Crystal  Symmetry  Case  Theory  Remark  Result  experiment
Sn₂Ge₃Si₃  R3m, No. 160  -  DFT-LDA  -  density of states within about 0.2 eV of the Fermi level 0.050 states/eV per atom  -
Bi2Te3-type indium(III) telluride  -  -  r2SCAN meta-GGA  -  density of states within about 0.2 eV of the Fermi level 0.232 states/eV per atom  -
Sr₂Cr₃As₂O₂  I-4m2, No. 119  at 4 gigapascals  mBEEF  -  density of states within about 0.2 eV of the Fermi level 0.291 states/eV per atom; spin polarisation near the Fermi level 15.46 %; largest spin moment on one atom 3.500 μB  Sr2Cr3As2O2 (I4/mmm) at ambient pressure: ordered moment 3.34 μB (for Cr, neutron powder diffraction)
KF2  I4/mmm  -  r2SCAN meta-GGA  -  density of states within about 0.2 eV of the Fermi level 1.549 states/eV per atom; mean Fermi velocity 0.741 10⁵ m/s  -
Ga₃P₂Bi  P3m1, No. 156  using the Ga₃P₂Sb cell parameters  vdW-DF  -  density of states within about 0.2 eV of the Fermi level 0.135 states/eV per atom  -
YScCuAg  P4mm, No. 99  using the YScAuAg cell parameters  WC  -  density of states within about 0.2 eV of the Fermi level 0.742 states/eV per atom; mean Fermi velocity 3.929 10⁵ m/s  -
Sr₂MnO₂Cl₂  I4/mmm, No. 139  uniaxial strain ∥ [001]: -0.8%  DFT-LDA  -  density of states within about 0.2 eV of the Fermi level 0.338 states/eV per atom; spin polarisation near the Fermi level -73.61 %; largest spin moment on one atom 3.846 μB  -
La2ZrTiGe2  Immm  -  GGA-PBEsol  -  density of states within about 0.2 eV of the Fermi level 1.343 states/eV per atom  -
Y₂RuZn₂  I4/mmm, No. 139  -  optB88-vdW  doubtful  density of states within about 0.2 eV of the Fermi level 0.395 states/eV per atom  -
HfPS  P4/nmm, No. 129  -  SCAN  -  density of states within about 0.2 eV of the Fermi level 0.260 states/eV per atom  -
RuPtRhAl3  Amm2  -  GGA-PBEsol  -  density of states within about 0.2 eV of the Fermi level 0.391 states/eV per atom; shear modulus (Hill average) 89.99 GPa; Young's modulus (Hill average) 231.4 GPa; Drude plasma energy (mean over directions) 3.444 eV; resistivity times mean free path, ρλ (mean over directions) 18.79 10⁻¹⁶ Ω m²; Poisson's ratio (Hill average) 0.286  -
CsCl-type InLa  -  -  r2SCAN-L  -  density of states within about 0.2 eV of the Fermi level 0.522 states/eV per atom; mean Fermi velocity 3.699 10⁵ m/s  -